Task: estimate the PBEsol result for a substitutional Be impurity at the Pt site (site 3 of 3) in tetragonal Pt$_3$Al [P4/mbm, tetragonal] (substituted fraction x = 1/24).
Answer: substitution energy -0.25 eV

Task: estimate the BEEF-vdW result for the hexagonal LuCuIn(10$\bar{1}$0) surface [P$\bar{6}$2m, hexagonal] (12.6 Å thick film) (remark: doubtful: it includes the strain energy of another functional's geometry).
Answer: E$_{surf}$ 1.31 J m⁻²

Q: What does PBEsol give for tetragonal BaMn$_2$Ge$_2$ [I4/mmm, tetragonal]?
A: The density of electronic states g(E) within roughly 0.2 eV on either side of the Fermi level is 0.607 states/eV per atom, the spin polarisation of the electronic states near the Fermi level is -47.72 % and the highest spin moment of any atom is 2.266 μB.
In experiments on it, the ordered moment is 3.6 μB (for Mn, 2 K, neutron diffraction).

Task: estimate the r2SCAN result for monoclinic Sr$_3$CaO$_{12}$ [C2, monoclinic].
Answer: hole effective mass m$_h$* harmonically averaged over directions 2.208 m0 and energy relative to the composition-weighted average of SrO$_3$ and CaO$_3$ in their Aea2 forms 1.675 meV/atom

Q: What does PBEsol give for a (001)-oriented film of Hf$_2$CoNi$_6$ (~12 Å thick, indexed on the ordered crystal's axes, outermost Ni replaced by Ru)?
A: The density of electronic states g(E) within roughly 0.2 eV on either side of the Fermi level is 1.085 states/eV per atom.

Task: estimate the HSEsol+SOC result for the hexagonal CaSb(11$\bar{2}$0) surface [P6$_3$/mmc, hexagonal] (14.2 Å thick film).
Answer: calculated band gap 0.00 eV

Task: estimate the r2SCAN+rVV10 result for a substitutional Te impurity at the Se site (site 7 of 7) in triclinic Sn$_3$PtSSe$_7$ [P1, triclinic] (substituted fraction x = 1/14).
Answer: calculated largest gap near E$_F$ 0.619 eV and calculated energy separation between the highest filled and lowest empty states 0.619 eV

Q: What does MACE-MPA-0 (machine-learned potential) give for the monoclinic UPb$_2$TeO$_8$(0 0 1) surface [P2$_1$/c, monoclinic] (4.0 Å thick film)?
A: The E$_{surf}$ is 0.55 J m⁻².

Task: estimate the rMS-RPBEl result for Ti5Mo3Al4N4 [P3m1].
Answer: density of electronic states g(E) within roughly 0.4 eV on either side of the Fermi level 0.525 states/eV per atom

Task: estimate the PBEsol result for trigonal Y$_3$PdAg$_2$ [P$\bar{3}$m1, trigonal].
Answer: formation energy -0.51 eV per atom

Task: estimate the r2SCAN+rVV10 result for the monoclinic VNiGe(0 1 0) surface [P2$_1$/m, monoclinic] (12.1 Å thick film).
Answer: density of electronic states g(E) within roughly 0.2 eV on either side of the Fermi level 0.736 states/eV per atom

Task: estimate the HSE06 result for FeCoPt6 [Fm-3m].
Answer: calculated band gap 0.00 eV

Q: What does PBEsol give for a (0001)-oriented film of Zr$_2$CuZn$_6$ (~11 Å thick, indexed on the ordered crystal's axes, outermost Zn replaced by Ag)?
A: The density of electronic states g(E) within roughly 0.2 eV on either side of the Fermi level is 0.667 states/eV per atom.

Task: estimate the r2SCAN+D4 result for an isolated sheet of triclinic CuS$_2$C$_2$O$_6$F$_6$ [P$\bar{1}$, triclinic] (1 monolayer).
Answer: hole effective mass m$_h$* harmonically averaged over directions 2.653 m0 and highest spin moment of any atom 0.756 μB

Q: What does rVV10 give for a sheet of CaThI6 [C2/m] (1 layer)?
A: The formation energy is -1.62 eV per atom.

Q: What does HSE06 give for a substitutional Cd impurity at the Cu site in orthorhombic Cu$_2$GeS$_3$ [Imm2, orthorhombic] (substituted fraction x = 1/10)?
A: The density of electronic states g(E) within roughly 0.4 eV on either side of the Fermi level is 0.091 states/eV per atom.